HgCd3SeTe3 [P3m1]; PET-OMat-S (machine-learned potential) (remark: without LO-TO splitting); highest optical phonon frequency at Γ: 170 cm-1
Hf2GeS4Se2 [Cm], -1.5% uniaxial strain along [010]; rVV10 (remark: without LO-TO splitting); highest optical phonon frequency at Γ: 343 cm-1
InGa2Al2As5 [I-4m2]; HSE06 (remark: without LO-TO splitting); highest optical phonon frequency at Γ: 385 cm-1
ordered CdS0.8Se0.2 [R3m], at 2 GPa; HSE06 (remark: without LO-TO splitting); highest optical phonon frequency at Γ: 307 cm-1
CdTe (cadmium telluride) [P42/mnm]; r²SCAN (remark: without LO-TO splitting); highest optical phonon frequency at Γ: 154 cm-1 [experimental value: CdTe (F-43m): highest zone-centre phonon 141 cm⁻¹ (Raman scattering)]
BaCaZnTe3 [Cmcm]; PBEsol (remark: without LO-TO splitting); highest optical phonon frequency at Γ: 207 cm-1
Cs2GeCl5I [I4mm]; PBEsol (remark: without LO-TO splitting); highest optical phonon frequency at Γ: 297 cm-1
Mg2CoSn [P63/mmc]; HSE06 (remark: without LO-TO splitting); highest optical phonon frequency at Γ: 295 cm-1
CdI2-type vanadium diiodide, +3% uniaxial strain along [1-100], other dimensions held; LDA (remark: without LO-TO splitting); highest optical phonon frequency at Γ: 204 cm-1
K2Na2GeO4 [C2/m], on the lattice of K2Na2SnO4; r²SCAN+D3(BJ) (remark: without LO-TO splitting); highest optical phonon frequency at Γ: 518 cm-1
ordered In0.5Ga0.5P [R3m], on the lattice of InGaAs2; r²SCAN (remark: without LO-TO splitting); highest optical phonon frequency at Γ: 327 cm-1 [experimental value: unstrained In0.5Ga0.5P (alloy, F-43m): highest zone-centre phonon 372 cm⁻¹ (infrared transmission)]
β-lead(IV) oxide [P42/mnm], -0.75% uniaxial strain along [100]; PBEsol (remark: without LO-TO splitting); highest optical phonon frequency at Γ: 616 cm-1 [experimental value: unstrained PbO2 (P42/mnm): highest zone-centre phonon 653 cm⁻¹ (Raman)]
V2AlC (vanadium aluminum carbide) [R3m]; PBEsol (remark: without LO-TO splitting); highest optical phonon frequency at Γ: 726 cm-1
KTlO2 [P-3m1]; PBEsol (remark: without LO-TO splitting); highest optical phonon frequency at Γ: 415 cm-1
Al6P5As [P-4m2]; SOGGA11 (remark: without LO-TO splitting); highest optical phonon frequency at Γ: 469 cm-1
YSc2InN4 [Cmmm], +1% biaxial strain in the (001) plane, other dimensions held; r²SCAN (remark: without LO-TO splitting); highest optical phonon frequency at Γ: 619 cm-1